Simulation summary

In experiments on Cr2S3 (R-3), the ordered moment is 1.82 μB (β, for Cr, 4.2 K, Cr III site). the chromium sulfide Cr$_2$S$_3$ in R$\bar{3}$ was studied in PBEsol+U, where its max. atomic spin moment m$_s$ equals 3.011 μ_B.
the magnesium manganese telluride MgMnTe$_2$ in P$\bar{4}$m2 was studied in DFT (PBEsol) (remark: not the ground state), where its max. atomic spin moment m$_s$ equals 4.248 μ_B.
CrWN2 in P-6m2 was studied in DFT (PBE) (remark: doubtful), where its max. atomic spin moment m$_s$ equals 1.371 μ_B.
Mn$_2$CaB$_2$O$_6$ in I4/mcm was studied in PBE+U, where its max. atomic spin moment m$_s$ equals 4.590 μ_B.
TiBiSc2O6 in R3 (on the lattice of TiBiFe2O6) was studied in r2SCAN meta-GGA, where its max. atomic spin moment m$_s$ equals 0.471 μ_B.
Within HSE06 hybrid DFT, the vanadium molybdenum oxide V$_3$MoO$_6$ in R3 (remark: doubtful) is found to have a max. atomic spin moment m$_s$ of 2.200 μ_B.
In the lab, H2NiO2 (P-3m1) shows an ordered moment of 2 μB (beta, brucite type, powder, for Ni, neutron diffraction). Within DFT-LDA, H2NiO2 in P-3m1 (started as P-3m1) is found to have a max. atomic spin moment m$_s$ of 1.581 μ_B.
Within PBE+U, ordered GdGa$_{1.2}$Al$_{1.8}$ in R$\bar{3}$m is found to have a max. atomic spin moment m$_s$ of 6.930 μ_B.